Simulation summary

ZnCo4S5 (space group R3m) by r²SCAN+rVV10 => cell volume per atom 18 Å3/atom
LiH5TeO6 (space group P1) by r²SCAN+rVV10 => cell volume per atom 9 Å3/atom
KBrF6 (space group F-43m) by PBE0 => net magnetization 0.0 μ_B/atom
KCrBr3 (space group Cc) by a learned potential, which relaxed it where DFT didn't => volume V from ML-potential-only geometry optimization 29.07 Å3/atom, ML-potential formation energy at its own relaxed geometry -1.371 eV atom⁻¹, energy above the convex hull after relaxation with a machine-learned potential alone 20 meV atom⁻¹
Cs2In3As (space group P6/mmm) by HSE06 hybrid DFT => calculated energy gap 0.0 eV
Li2GeC3Br4 (space group P-3m1) by HSE06 hybrid DFT => calculated energy gap 0.0 eV
GdPtGe (space group P-6m2) by the Hubbard-I limit (on PBEsol, with multiplets scaled to measurement) => valency of the f-element ion within the Hubbard-I approximation 3, Hubbard-I excitation energy for fⁿ → fⁿ⁺¹ + valence-band hole 4.9 eV
Ag2BaTe2 (space group Pnma) by DFT (PBE) => ΔH_f -0.8 eV atom⁻¹
Cr(SO4)F (space group P4/n) by r²SCAN+U => net magnetization 0.0 μ_B/atom
NbSeF (space group P63mc) by r2SCAN meta-GGA => mass density 5.88 g/cm³, energy relative to competing phases 179 meV atom⁻¹, crystal binding energy relative to isolated atoms 5.04 eV atom⁻¹
NaScRhAs (space group F-43m) by r²SCAN+rVV10 => B_0 111 GPa
SrUTi2O6 (space group Pmn21), compare: mixture by PBE against the same mixture => formation energy from competing phases (GGA-PBE) 81 meV atom⁻¹
TlLaOSe (space group R-3m) by r2SCAN meta-GGA => cell volume per atom 26 Å3/atom
Nb2Se (space group P4/nmm) by vdW-DF-cx => net magnetization 0.0 μ_B/atom
Au4P2S6 (space group P-1) by optB86b-vdW => ΔH_f -0.1 eV atom⁻¹
MnFeVO4 (space group P4122) by r²SCAN+U => cell volume per atom 11 Å3/atom
Ta8CoTe (space group Cmcm) by r²SCAN+rVV10 => highest magnetic moment on any atom 1.22 Bohr magnetons, μ_0M_s 0.00 T, spin polarization ratio at the Fermi energy (absolute value) 0.0 %, E(lowest non-FM order) − E(FM) -32 meV per magnetic atom
CrAs2O7 (space group C2/c) by r²SCAN+U => mass density 5.62 g/cm³, density of states at the Fermi energy 0.09 per eV per atom
MoSBr (space group F-43m) by evGW0 from r²SCAN => minimum direct band gap (evGW0) 1.86 eV
Na2AgCuF6 (space group P21/c) by r2SCAN meta-GGA => cell volume per atom 13 Å3/atom
RbAg2As (space group P4/nmm) by r²SCAN+rVV10 => cell volume per atom 28 Å3/atom
CaPtSi (space group Pnma) by DFT (PBE) => cell volume per atom 19 Å3/atom
Li2FeSiO4 (space group P21) by r²SCAN+U => calculated minimum direct energy gap 2.98 eV
Sr3Mn2O5(OH)2 (space group C2) by r²SCAN+rVV10 => net magnetization 0.0 μ_B/atom